| formula | space group | measured | method | remark | formation energy per atom [eV per atom] |
|---|---|---|---|---|---|
| YRh | #194 | YRh (Pm-3m): formation enthalpy = -152.2 kJ/mol (powder, direct synthesis calorimetry at 1473 K) | LDA | - | -0.73 |
| NbMo<sub>3</sub>S<sub>8</sub> | #160 | - | r2SCAN | doubtful: it includes the strain energy of another functional's geometry | -1.05 |
| VCuAl<sub>2</sub> | #123 | - | LDA | - | -0.27 |
| HfNb<sub>2</sub>WN<sub>4</sub> | #25 | - | MS-B86bl | doubtful: it includes the strain energy of another functional's geometry | -0.87 |